DFT results

Crystal & Symmetry & Case & Theory & Remark & Calculated band gap [eV] & observed \\
\hline
LaLuO3 & R-3c & at 4 GPa & PBE0@PBE & - & 7.1 & LaLuO3 (perovskite, Pnma) at ambient pressure: optical gap 5.6 eV \\
GeSi5 & P3m1 & - & SCAN & - & 0.8 & - \\
Nb3TaCN3 & Pmm2 & - & DFT (r2SCAN) & - & 0.0 & - \\
AlN & - & sheet, -1.6% uniaxial strain along a shortest lattice vector & PBE0@PBE & - & 4.8 & - \\
15R-SiC & R3m & - & HSE06+D3(BJ) & - & 2.9 & band gap 3.0 eV (15R, indirect) \\
K2GeF6 & P-3m1 & - & HSE06@PBE & - & 8.5 & - \\
InGa3Se3S & P3m1 & - & HSE06@PBE & - & 1.4 & - \\
Sr2TiSnO6 & P4/mmm & - & DFT (PBEsol) & - & 1.8 & - \\
Sc2InGaO6 & R3 & +3% uniaxial strain along [1-100] & HSE03 & - & 4.6 & - \\
Pt2Ni2SiGe3 & Pm & +1.5% biaxial strain in the (010) plane & WC & - & 0.0 & - \\
Pb2SSe & - & two-dimensional (2D) nanosheet & DFT (PBE) & - & 1.3 & - \\
WS3 & P4/nmm & - & rSCAN & - & 0.0 & - \\
MnCoB2 & Amm2 & - & rSCAN & - & 0.0 & - \\
Rb5Cl4I & P4/mmm & at 1.5 GPa & r²SCANh & - & 5.3 & - \\
PbZnSSe & Pmm2 & - & SCAN & doubtful: so small a gap may close between the k-points & 0.1 & - \\
Ga7AlN2P6 & R3m & - & DFT (PBE) & - & 0.0 & - \\
Al5PAs4 & R3m & - & hybrid DFT (HSE06) & - & 2.1 & - \\
PtPdCo4 & R-3m & - & rSCAN & - & 0.0 & - \\
Th2Ge & I4/mcm & - & WC & - & 0.0 & - \\
In2Sb2S3Te3 & Cm & - & DFT (PBE) & doubtful: so small a gap may close between the k-points & 0.0 & - \\
BN & Fmm2 & - & GW (G0W0 from PBEsol) & - & 5.0 & BN (hexagonal, P63/mmc): band gap 6.0 eV (direct) \\
wurtzite GeC & P6_3mc & - & GW (G0W0 from PBEsol) & - & 3.2 & - \\
CuPt-type InGaAs2 & - & - & PBE0 & - & 1.1 & Ga0.5In0.5As (alloy): band gap 0.8 eV (polycrystal, 100 K, direct, n = 5e16 to 2.5e18 cm-3, photoconductivity) \\
NaInBr4 & P3m1 & - & hybrid DFT (HSE06) & - & 0.5 & - \\
In2GeSiO7 & Cm & +1.6% biaxial strain in the (100) plane & DFT (PBEsol) & - & 2.4 & - \\
In2AlSbAs2 & I-4m2 & - & PBE0 & - & 1.0 & - \\
Mg4Sb2Se & P4/mmm & - & DFT (LDA) & - & 0.0 & - \\
In2AlGaO6 & R3 & - & DFT (LDA) & - & 2.1 & - \\
K2TaVO6 & Amm2 & -0.75% biaxial strain in the (001) plane & hybrid DFT (HSE06) & - & 3.4 & - \\
CdTe & - & -1% biaxial strain in the (110) plane & TPSS & - & 0.8 & unstrained CdTe (F-43m): band gap 1.44 eV \\
Pb2HfSnO6 & P4/mmm & - & DFT (LDA) & - & 2.3 & - \\
alpha-Sn & - & +0.75% biaxial strain in the (001) plane & r²SCAN+SOC & - & 0.0 & unstrained Sn (α, Fd-3m): band gap 0.0 eV (0 K) \\